{"formula": "monoclinic Br6Cu2Y", "sg": "C2/m, monoclinic", "xc": "r2SCAN+rVV10", "calculated band gap [eV]": 0.00}
{"formula": "perovskite lanthanum lutetium oxide", "xc": "DD-r2SCANH with spin-orbit coupling", "calculated band gap [eV]": 7.23, "experimental value": "optical gap 5.6 eV (at an unstated temperature, on a single crystal)"}
{"formula": "tetragonal LiS2Sc", "sg": "I41/amd, tetragonal", "xc": "r2SCANh", "calculated band gap [eV]": 2.27}
{"formula": "monoclinic B2Ho4O9", "sg": "C2, monoclinic", "xc": "PBE", "remark": "4f levels left out", "calculated band gap [eV]": 4.46}